DFT results

crystal	symmetry	theory	modulus of rigidity (G) [GPa]	Young's modulus [GPa]	negative ratio of transverse to axial strain	density [g/cm3]	bulk modulus [GPa]	universal anisotropy factor AU	experiment
strontium europium chloride Sr3EuCl8	I4/mmm, tetragonal	r2SCAN+rVV10	15.8	42.0	0.33	3.47	40.2	1.3	-
K2CuP3S9	P21/c, monoclinic	r2SCAN+rVV10	8.7	22.6	0.30	2.35	17.8	1.0	-
Ta5Mo	P4/mmm	r²SCAN	63.5	173	0.36	15.8	213	0.15	-
MgCdSeS	P3m1, trigonal	r2SCAN+rVV10	16.7	45.5	0.36	4.05	55.7	0.19	-
CaBi6O4(PO4)4	P-1, triclinic	r²SCAN	40.7	102	0.25	6.89	68.7	0.94	-
AlSnSbO6	P-31c, trigonal	r²SCAN	122	307	0.26	6.30	212	0.17	-
arsenopyrite-type RhSb2	-	r²SCAN	68.4	171	0.25	8.65	113	0.75	density 8.89 g/cm³ (arsenopyrite, 298 K)
platinum tin germanide Pt2SnGe	Pmmn, orthorhombic	r²SCAN	47.9	130	0.36	12.9	152	1.7	-
dry ice (CO2)	-	r2SCAN+rVV10	6.2	16.0	0.29	1.81	12.7	0.25	Young's modulus 13.12 GPa (solid, 80 K), Poisson's ratio 0.26 (80 K), density 1560 kg/m³ (dry ice), bulk modulus 6.1 GPa (I)
CoBPO4(OH)2	P3121, trigonal	r2SCAN+U	47.1	122	0.30	3.23	101	0.12	-
gadolinium iridium silicide GdIr2Si2	P4/nmm, tetragonal	r²SCAN	73.9	196	0.33	11.9	191	0.01	-
lithium nickel phosphide Li2Ni12P7	P-6, hexagonal	r²SCAN	51.4	140	0.36	6.39	167	0.36	-
iron aluminum silicide Fe3Al9Si	P63/mmc, hexagonal	r²SCAN	88.2	213	0.21	4.07	122	0.05	-
intermetallic Zr2NiAl3	R-3m, rhombohedral	r²SCAN	95.1	230	0.21	5.37	131	0.01	-
intermetallic BaLa4Mg5	P4/mmm, tetragonal	r²SCAN	17.6	43.9	0.25	4.05	28.8	2.8	-
Hg3O2Cl2	P21/c	r²SCAN	14.3	39.7	0.39	8.43	60.1	0.66	density 8.53 g/cm³ (black monoclinic)
Nd2NCl3	Pbcn	r²SCAN	24.2	63.4	0.31	4.67	55.7	1.1	-
Na2CoS2	Ibam	r²SCAN	16.2	42.5	0.31	2.78	37.1	0.42	-
intermetallic TaNbV4	F-43m, cubic	r²SCAN	23.0	66.5	0.45	8.82	202	0.04	-
La4GaPS2	P2/m, monoclinic	r2SCAN+rVV10	38.9	98.7	0.27	5.47	70.8	1.3	-
intermetallic ScMgCu4Al2	P4/mmm, tetragonal	r²SCAN	51.8	134	0.30	5.48	111	0.89	-
intermetallic MgAg2Al2	C2/m, monoclinic	r²SCAN	28.7	77.2	0.35	5.61	81.5	3.3	-
dysprosium beryllium chromium sulfide Dy3BeCrS7	P63, hexagonal	r²SCAN	42.9	105	0.22	5.40	62.0	0.06	-
calcium iron cobalt boride Ca2FeCoB2	P-4m2, tetragonal	r2SCAN+rVV10	35.8	88.1	0.23	3.44	49.7	2.8	-